Computed values

La4Lu2IrTe2 (Amm2) by MACE-MPA-0 (machine-learned potential) (remark: doubtful: the cell and its end members may not have kept one structure) -> enthalpy of mixing ΔH_mix from the P-62m end members La6IrTe2 and Lu6IrTe2 99.78 meV/atom
monoclinic LaNbO4, molybdenum at the lanthanum position (Mo_La), 1 in every 4 substituted by RS-DDH (remark: doubtful) -> calculated widest band gap in the vicinity of the Fermi level 3.212 eV [lab value: LaNbO4 (C2/c): optical gap 4.35 eV (from a fit that allows for excitons, at an unstated temperature, by diffuse reflectance, on a powder)]